Simulation summary

Q: What does r2SCAN give for MgCaBa₆ (I4/mmm) (remark: doubtful: it relaxed to a cell whose proportions differ from the given one's by over 8%; without LO-TO splitting)?
A: The highest-frequency Γ mode without LO–TO splitting is 134 cm⁻¹.

Q: What does HSE06 give for zinc substituting for silver in Ag₂Pd₉Pt (P4/mmm) (1 of 4 replaced)?
A: The density of states within about 0.4 eV of the Fermi energy is 0.891 states/eV per atom.

Q: What does LDA give for Ga₆Au₃Sr₂ (P31m)?
A: The density of states within about 0.4 eV of the Fermi energy is 0.410 states/eV per atom.

Q: What does GAM give for selenium substituting for nitrogen in TiZr₃N (R-3m) (1 of 7 replaced)?
A: The density of states within about 0.4 eV of the Fermi energy is 0.956 states/eV per atom.

Q: What does WC give for Mg4ZrZn5 (P4/mmm) (remark: doubtful)?
A: The density of states within about 0.2 eV of the Fermi energy is 0.325 states/eV per atom.

Task: estimate the PBEsol result for Ruddlesden-Popper ZrBa₂O₄ (I4/mmm).
Answer: average volume per atom 16.6 Å³ per atom
As measured, it has a volume of 17.16 Å³/atom (diffraction).

Q: What does WC give for a (110)-oriented film of CdLi₂Sb (around 7 angstroms thick, outermost cadmium swapped out for thallium)?
A: The density of states within about 0.2 eV of the Fermi energy is 0.120 states/eV per atom.

Task: estimate the HISS result for Bi substituting for Ge in Ba2FeGe2O7 (P-421m) (1 in 8) (remark: doubtful).
Answer: theoretical maximum bandgap in the neighbourhood of the Fermi energy 3.370 eV

Task: estimate the r2SCAN result for the neutral calcium vacancy in Al₃Fe₂Ca (Cmcm) (supercell size: 24 atoms, reference: pure elements) (remark: doubtful: it includes the strain energy of another functional's geometry).
Answer: E_f 2.54 eV

Q: What does HSEsol give for aluminum substituting for tin in SnMg₇ (I4/mmm) (1 of 9 replaced)?
A: The density of states within about 0.4 eV of the Fermi energy is 0.339 states/eV per atom.

Task: estimate the SG4 result for a (110)-oriented ZnAu₂Ni surface (P4mm) (t_film = 6.0 Å) (remark: doubtful: it includes the strain energy of another functional's geometry).
Answer: surface energy per unit area 1.43 J/m^2

Q: What does r2SCAN give for the (11-20) surface of AgCuZn2 (R-3m) (4.1 Å film) (remark: doubtful)?
A: The density of states within about 0.2 eV of the Fermi energy is 0.381 states/eV per atom.

Q: What does r²SCAN+SOC give for trigonal BaSi₂?
A: The density of states within about 0.4 eV of the Fermi energy is 0.287 states/eV per atom.

Q: What does BEEF-vdW give for a neutral indium interstitial in In₂AgAu₂ (Pmmn) (30-atom supercell)?
A: The density of states within about 0.4 eV of the Fermi energy is 0.322 states/eV per atom.

Task: estimate the HSE06+D3(BJ) result for a sheet of W3MoS8 (Pm) (2 layers) (remark: doubtful).
Answer: EA 3.96 eV

Task: estimate the PBEsol result for Sn substituting for S (site 8 of 8) in ZnS (P3m1) (1 in 24) (remark: doubtful).
Answer: ΔE_sub 4.38 eV